Ir3Rh3Al2 (Pmmm) by DFT (PBEsol) → D(E) averaged from about 0.2 eV below to about 0.2 eV above EF 0.965 states/eV per atom
monoclinic Pb2CdSnSe2S2 (#6), +0.8% biaxial strain in the (100) plane by r2SCAN meta-GGA → a 7.239 Å, lattice parameter b 4.218 Å, unit-cell parameter c 20.53 Å, volumetric mass density 6.895 g cm⁻³, mean distance to the closest neighbouring atom 2.860 Å, shortest Pb nearest-neighbour distance 2.881 Å
Mg2Pb5S5Se2 (R3m) by DFT-LDA (remark: doubtful: it includes the strain energy of another functional's geometry) → ΔHf -0.8 eV per atom
cubic FeNiSn (#216) by DFT (PBEsol) → ΔHf 0.1 eV per atom
orthorhombic Sc5Sb4S (#71) by DFT (PBEsol) → ΔHf -1.1 eV per atom
orthorhombic In3BP4 (#44), +2.4% biaxial strain in the (001) plane by r2SCAN meta-GGA → D(E) averaged from about 0.2 eV below to about 0.2 eV above EF 0.041 states/eV per atom, strain energy 6.718 meV per atom, average of the two in-plane principal stresses (tension taken as positive) 1.932 GPa
monoclinic Hg4Cd2SeTe5 (#8) by HSE06 hybrid DFT → calculated energy band gap 0.3 eV
tetragonal tin monotelluride (#139) by PBEsol+SOC → D(E) averaged from about 0.2 eV below to about 0.2 eV above EF 0.205 states/eV per atom, mean Fermi speed 4.999 10⁵ m/s
tetragonal Sr2Pd4ZnSi3 (#115) by HSE12s → calculated energy band gap 0.0 eV
tetragonal TiNi2Ga (#123), +1.6% biaxial strain in the (001) plane by DFT-LDA → calculated energy band gap 0.0 eV
orthorhombic Pt3Cu7 (#38) by EAM (force field) → cell volume per atom 12 Å³ per atom
hexagonal tin(II) selenide (#187) by r2SCAN meta-GGA → ΔHf -0.3 eV per atom [experiment: SnSe (SOL-B): formation enthalpy = -22.6 kcal/mol, or -0.49 eV/atom (298 K)]
BaBiCuTe3 (Cmcm), on the lattice of BaYCuTe3 by HSE06 hybrid DFT → calculated energy band gap 1.5 eV
cubic strontium boride (#221), -0.75% uniaxial strain along [110] by r2SCAN+D3(BJ) → calculated energy band gap 0.0 eV [experiment: unstrained SrB6 (cubic hexaboride (CaB6 type), Pm-3m): band gap = 1.0 eV (20 K, ARPES)]
monoclinic Sc2IrNi2Pt (#15), +3.38% shear strain between [001] and [010] by r2SCAN+rVV10 → D(E) averaged from about 0.4 eV below to about 0.4 eV above EF 0.813 states/eV per atom, strain energy 4.284 meV per atom, shear stress σs 2.696 GPa
orthorhombic Pt3Cu3Ga2 (#47) by PET-OMat-S (machine-learned potential) → lowest zone-center optical phonon frequency (negative if imaginary) 62.17 cm⁻¹
tetragonal MgCdHg2Se4 (#121), +2% biaxial strain in the (110) plane by HSE06 hybrid DFT → a 6.134 Å, unit-cell parameter c 12.42 Å, volumetric mass density 6.073 g cm⁻³, mean distance to the closest neighbouring atom 2.632 Å, shortest Hg nearest-neighbour distance 2.689 Å, longest Hg bond length in the first coordination shell 2.698 Å
cubic PuGe3 (#221) by DFT (PBEsol) (remark: not the ground state) → elastic stiffness constant C44 64.24 GPa, largest local spin magnetic moment μ_spin 4.568 μB, Poisson's ratio νH in the Hill approximation 0.242, longitudinal sound velocity vl (polycrystalline) 4.035 km s⁻¹, S-wave velocity of the polycrystalline material 2.355 km s⁻¹, θD from the mean sound velocity 295.2 K
rhombohedral Co3PtCu (#160), at 2.5 GPa by r2SCAN meta-GGA → cell volume per atom 12 Å³ per atom
FeZn6 (Fm-3m), +3% biaxial strain in the (111) plane by DFT (PBEsol) → net magnetization 0.2 μB/atom
monoclinic CuInI4 (#12), at 4 GPa by r2SCAN+D3(BJ) → cell volume per atom 29 Å³ per atom
rhombohedral K2Li2SrP2 (#166), -1% biaxial strain in the (0001) plane by DFT (PBEsol) → strain energy 1.040 meV per atom, average of the two in-plane principal stresses (tension taken as positive) -0.582 GPa
Na4Co7O16 (P21) by HSE06 hybrid DFT (remark: doubtful) → reciprocal of the direction-averaged inverse hole effective mass 8.581 m0
C2H10N2OSe3W (P21/c) by DFT-LDA → reciprocal of the direction-averaged inverse hole effective mass 3.284 m0